DFT results

Q: What does AM05 give for ordered Mg<sub>0.25</sub>Zn<sub>0.75</sub>S (P3m1, no. 156)?
A: The calculated band gap E<sub>g</sub> is 2.30 eV.
In experiments on Mg0.25Zn0.75S (alloy, P63mc), the band gap is 3.95 eV (film, 300 K, optical transmission).

Task: estimate the r²SCAN+rVV10 result for NiZnO<sub>2</sub> (P1, no. 1).
Answer: calculated band gap E<sub>g</sub> 0.78 eV